Simulation summary

We ran WC on a two-dimensional (2D) nanosheet of Pt3Se4Te2 and found that its computed band gap is 1.1 eV.
When the (10-10) surface of hcp Ru (P63/mmc) (4.7 Å film) is calculated with PBE+rVV10L, the computed band gap is 0.0 eV. Experiment gives bulk Ru (P63/mmc) a band gap of 0 eV (a metal, no gap).
When a (11-20)-oriented α-lithium aluminate surface (8.5 Å thick layer) is calculated with GGA-PBEsol, the computed band gap is 3.5 eV.
We ran r2SCAN+rVV10 on As2PbSe2Te2 (R-3m) and found that its computed band gap is 0.3 eV.
When a sheet of BiSbS3 (C2/m) (1 layer) is calculated with PBE+D3(BJ), the computed band gap is 1.3 eV.
We ran GGA-PBE on a (100)-oriented Pb4Se5Sn surface (I4/mmm) (8.6 Å thick layer) and found that its computed band gap is 0.8 eV.
We ran GGA-PBEsol on a (11-20)-oriented CdHgS3Zn surface (P3m1) (6.0 Å thick layer) and found that its computed band gap is 1.6 eV.
We ran PBE+D3 on a (110)-oriented Heusler Cu2InLu surface (9.3 Å thick layer) and found that its computed band gap is 0.0 eV.